Computed values

Within PBE0@PBE, AlGaIn2O6 (Cm) (+2% (001) biaxial strain, out-of-plane dimension fixed) is found to have a theoretical band gap of 3.55 eV. Within DFT (PBEsol), In3Sc2YN6 (C2) is found to have a theoretical band gap of 1.62 eV. When V2O5 (orthorhombic, Pmmn) is measured, the band gap is 2.24 eV (semiconducting state, below transition temperature). Within r²SCAN0, vanadia (Pbam) is found to have a theoretical band gap of 3.43 eV. Within DFT (PBEsol), Ta3NbC4 (Pmm2) (+1.5% uniaxial strain along [001]) is found to have a theoretical band gap of 0.00 eV. Measurements on Ba0.5Sr0.5TiO3 (alloy, Pm-3m) find an optical gap of 3.2 eV (film, spin-coated at 8000 rpm on Si, annealed at 850 C, Tauc plot from reflectance). Within DFT (r2SCAN), BST 50/50 (Amm2) is found to have a theoretical band gap of 2.52 eV. Within PBE0@PBE, NbAlPb2O6 (P4/mmm) is found to have a theoretical band gap of 2.99 eV. Al2Ti (Cmmm) was studied in PW91, where its theoretical band gap equals 0.00 eV. CuPt-ordered GaAlAs2 (R3m) was studied in DFT (PBEsol), where its theoretical band gap equals 0.82 eV. Experimentally, unstrained Al0.25Ga0.25In0.5P (alloy, F-43m) has a band gap of 2.25 eV (disordered alloy, at direct-indirect crossover composition). Within HSE06@PBE, In2GaAlP4 (P-4m2) (-1% biaxial strain in the (001) plane) is found to have a theoretical band gap of 2.10 eV. Ge3Si (P-4m2) (uniaxially strained by +2% along [001], zero transverse strain) was studied in DFT (r2SCAN), where its theoretical band gap equals 0.41 eV. Within hybrid DFT (HSE06), Mo2S3Te (P3m1) (+1% uniaxial strain along [11-20]) is found to have a theoretical band gap of 0.48 eV. Experimentally, OsSi (P213) has a band gap of 0.34 eV (cubic FeSi type, 300 K). Within GW (G₀W₀@PBE), FeSi-type OsSi (P213) is found to have a theoretical band gap of 0.84 eV. Within DFT (LDA), AlGaPSb (P3m1) is found to have a theoretical band gap of 0.26 eV. As measured, ZnCdSe2 (alloy, F-43m) has a band gap of 2.1 eV (experimental value quoted from Adachi's 2009 compilation). ZnCdSe2 (R3m) was studied in HSE06@PBE, where its theoretical band gap equals 1.42 eV. Within DFT (PBEsol), Ga3Pd7 (C2/m) is found to have a theoretical band gap of 0.00 eV. Within PBE+D3(BJ), zinc tin nitride (P3m1) is found to have a theoretical band gap of 0.00 eV. Ga2InP3 (Imm2) (-1% (001) biaxial strain) was studied in MS2, where its theoretical band gap equals 1.71 eV. Cd4SSeTe2 (P3m1) (P3m1 atomic arrangement with 20% mixed pairs) was studied in LAK, where its theoretical band gap equals 0.70 eV. In experiments on MgO (Fm-3m), the band gap is 7.5 eV (rocksalt, approximate value). Within GW (G₀W₀@PBE), MgO (Fm-3m) is found to have a theoretical band gap of 7.21 eV. ZnGaAlO4 (Imma) (+3% biaxial strain in the (100) plane) was studied in DFT (r2SCAN), where its theoretical band gap equals 3.42 eV. AlCuRu (I4mm) was studied in DFT (PBE), where its theoretical band gap equals 0.00 eV. Within DFT (PBEsol), PbGe2Se3 (P-3m1) (+1.6% (0001) biaxial strain, out-of-plane dimension fixed) is found to have a theoretical band gap of 0.00 eV. alpha-anhydrous beryllium sulfate (-3% [110] uniaxial strain) was studied in DFT (PBEsol), where its theoretical band gap equals 7.01 eV. Measurements on SrTiO3 (Pm-3m) find a band gap of 3.2 eV (298 K). strontium titanium oxide (P4mm) was studied in hybrid DFT (HSE06), where its theoretical band gap equals 3.28 eV.